r²SCAN run on Ca4Ni4Al [C2/m], biaxially strained by -0.75% in the (010) plane finished: density of states within about 0.2 eV of the Fermi level = 0.487 states/eV per atom, energy relative to the unstrained cell = 0.744 meV/atom, mean in-plane stress, positive in tension = -0.817 GPa
r2SCAN-L run on Bi2Te2ICl [P3m1] finished: calculated band gap = 1.11 eV
HSE run on HfNb3N2 [P4mm] finished: formation energy = -0.97 eV/atom
GGA-PBEsol run on Al4SiC4 [P63mc], at 1.5 GPa finished: volume = 11.1 Å³/atom [observed: Al4SiC4 (P63mc) at ambient pressure: volume = 11.20 Å³/atom (298 K, diffraction)]
r²SCAN run on PbAu2SiSe4 [I222], using the BaAu2SiSe4 cell parameters finished: electron effective mass = 0.52 m_e
GGA-PBEsol run on Sc4In3N7 [I4/mmm], (001) plane strained biaxially by +1%, remaining dimensions unchanged finished: electron effective mass = 0.30 m_e
r²SCAN run on Pb2V3O8 [C2/m] finished: formation energy = -2.26 eV/atom
HSE06+D3 run on C4H8N2O2Se [P-1], +3% uniaxial strain along [010], other dimensions held finished: mean distance to the nearest neighbour = 1.168 Å, shortest distance from Se to its first shell of neighbours = 1.891 Å, longest distance from Se to its first shell of neighbours = 1.932 Å
GGA-PBEsol run on CeNiCd [P-62m] finished: formation energy = -0.25 eV/atom
BEEF-vdW run on Zr4PtCu [I422] finished: formation energy = -0.43 eV/atom
PET-OMat-S (machine-learned potential) run on Co3Ga2In2 [R-3m], biaxially strained by +0.75% in the (10-10) plane finished: energy relative to the unstrained cell = 0.987 meV/atom, mean in-plane stress, positive in tension = 1.380 GPa
LDA run on ZrVS2Se2 [P-6m2] finished: magnetic moment = 0.10 μB/atom